First-principles data

## SnSi4C5 (space group R3m), at 9 GPa
PBE0+D3(BJ)-ATM results
computed band gap: 2.52 eV

## VWSi4 (space group C2/m), +1% uniaxial strain along [010]
r2SCAN results
longest distance from W to its first shell of neighbours: 2.614 Å
mean transverse strain: -0.271 %

## W3Nb (space group Cmmm)
PW91 results
volume: 16.6 Å³ per atom

## CoNiO2 (space group R-3m)
PBEsol results
lattice constant a: 2.781 Å
lattice constant c: 16.69 Å
density: 6.671 g/cm³
mean distance to the nearest neighbour: 1.820 Å
shortest distance from Co to its first shell of neighbours: 1.882 Å
longest distance from Co to its first shell of neighbours: 1.882 Å

## AlSc4BN6 (space group P3m1)
PBEsol results
electron effective mass: 0.38 electron masses

## TaFeSn2O6 (space group P4/mmm)
PBEsol results
density of states within about 0.2 eV of the Fermi level: 0.334 states/eV per atom
spin polarisation near the Fermi level: -55.04 %
largest spin moment on one atom: 2.832 μB

## TaScBa2O6 (space group Pmm2)
PBE results
remark: doubtful
electron effective mass: 0.58 electron masses

## LaY2ScO6 (space group R3)
PBE results
remark: doubtful
hole mass (harmonic mean over directions): 2.016 m_e

## ordered BiSbSe1.5Te1.5 (space group Cm)
PET-MAD-S 1.6+D3(BJ) (machine-learned potential) results
formation energy: -0.28 eV per atom

## WZrN2 (space group P-6m2), at 7.5 GPa
PBE results
density of states within about 0.2 eV of the Fermi level: 0.186 states/eV per atom

## NbS2, sheet
WC results
density of states within about 0.2 eV of the Fermi level: 0.843 states/eV per atom

## ordered InSb0.25P0.75 (space group P-43m)
GFN1-xTB (tight binding) results
bulk modulus: 62 GPa

## ZnMg2O3 (space group C2/m), +1.5% biaxial strain in the (001) plane
rigid-ion Morse (force field) results
energy relative to the unstrained cell: 4.508 meV/atom
mean in-plane stress, positive in tension: 5.036 GPa

## cubic TiPbO3 (space group Pm-3m)
PBEsol results
volume: 12.0 Å³ per atom
experiment: TiPbO3 (P4mm): volume 12.66 Å³/atom (90 K, diffraction)

## awaruite (FeNi3)
BLYP results
remark: doubtful: it includes the strain energy of another functional's geometry
formation energy: -0.07 eV per atom

## 4H-Ge (space group P63/mmc)
PBE results
lattice constant a: 4.067 Å
lattice constant c: 13.33 Å
density: 5.054 g/cm³
mean distance to the nearest neighbour: 2.489 Å
experiment: a = 3.99, c = 13.107 Å (4-layer polytype, powder X-ray diffraction refinement); Ge (diamond cubic, Fd-3m): density 5.323 g/cm³ (293 K)